Task: estimate the HSEsol result for LuZr3N4 [#221].
Answer: theoretical bandgap energy 0.00 eV

Task: estimate the PBEsol+D3(BJ) result for chalcopyrite ZnSiAs2 [I-42d] (at 2 GPa).
Answer: theoretical bandgap energy 1.02 eV
Experiment gives ZnSiAs2 (chalcopyrite, I-42d) at ambient pressure a band gap of 1.7 eV (300 K, direct).

Q: What does evGW0@r²SCAN give for MgZn5CdS7 [#8]?
A: The theoretical bandgap energy is 3.47 eV.

Q: What does LDA give for CoPdZn10 [#12]?
A: The theoretical bandgap energy is 0.00 eV.

Task: estimate the r2SCAN result for ordered Cd0.6Hg0.4S [#160] (-3% axial strain along [0001] at fixed cross-section).
Answer: theoretical bandgap energy 0.60 eV

Task: estimate the HSE06 result for LaYCN2O2 [P3m1] (at 5 GPa).
Answer: theoretical bandgap energy 5.19 eV

Q: What does r2SCAN give for Mo3WO12 [Cm] (at 2 GPa)?
A: The theoretical bandgap energy is 1.50 eV.

Q: What does RS-DDH give for SrZn2O3 [Immm] (-1.5% biaxial strain in the (001) plane)?
A: The theoretical bandgap energy is 3.38 eV.

Q: What does HISS give for InBAl2Sb4 [I-4]?
A: The theoretical bandgap energy is 1.36 eV.

Task: estimate the optPBE-vdW result for Cs4H4TeSSe2 [#8].
Answer: theoretical bandgap energy 2.57 eV

Q: What does CAM-B3LYP give for K2CaTe2 [#72]?
A: The theoretical bandgap energy is 5.51 eV.

Task: estimate the SCAN0 result for Rb2CsIrCl6 [#87].
Answer: theoretical bandgap energy 4.89 eV

Task: estimate the HSE06 result for HfAg5 [#123] (-1% (001) biaxial strain).
Answer: theoretical bandgap energy 0.00 eV

Q: What does PBEsol0 give for lanthanum orthoniobate (LaNbO4) [#141]?
A: The theoretical bandgap energy is 6.45 eV.
In experiments on LaNbO4 (monoclinic fergusonite, C2/c), the band gap is 4.35 eV (powder, UV-vis diffuse reflectance).

Task: estimate the ωB97X result for Sb2S2Se [#166].
Answer: theoretical bandgap energy 5.40 eV
When Sb2S2Se (alloy, Pnma) is measured, the band gap is 1.42 eV (film, optical transmission).

Task: estimate the HSE06 result for ordered GaAs0.5Sb0.5 [#156] (-1.2% axial strain in the [11-20] direction).
Answer: theoretical bandgap energy 0.17 eV
In the lab, unstrained GaAs0.5Sb0.5 (alloy, F-43m) shows a band gap of 0.81 eV.

Task: estimate the HSE06 result for InGaPBi [#9].
Answer: theoretical bandgap energy 0.00 eV

Task: estimate the HSE06 result for PtNi [#166].
Answer: theoretical bandgap energy 0.00 eV
As measured, Pt0.5Ni0.5 (alloy, disordered fcc, Fm-3m) has a band gap of 0 eV (a metal, no gap).

Task: estimate the LDA result for NbTiSb [P4/nmm].
Answer: theoretical bandgap energy 0.00 eV

Task: estimate the HSE06 result for CdZn3O4 [P3m1].
Answer: theoretical bandgap energy 1.68 eV
As measured, CdZn3O4 (alloy, P63mc) has a band gap of 2.46 eV (film, near-band-edge luminescence).

Task: estimate the HISS result for NiAs-type scandium monotelluride (+1% (11-20) biaxial strain).
Answer: theoretical bandgap energy 0.00 eV

Task: estimate the evGW0@PBEsol result for alpha-gallia [#167].
Answer: theoretical bandgap energy 4.82 eV
When Ga2O3 (R-3c) is measured, the band gap is 5.1 eV (α, corundum).

Q: What does DD-PBE0+SOC give for LiVF6 [#12]?
A: The theoretical bandgap energy is 7.48 eV.

Task: estimate the GW (G₀W₀@HSE06) result for Mg3CdHg2Se2Te4 [#1].
Answer: theoretical bandgap energy 1.96 eV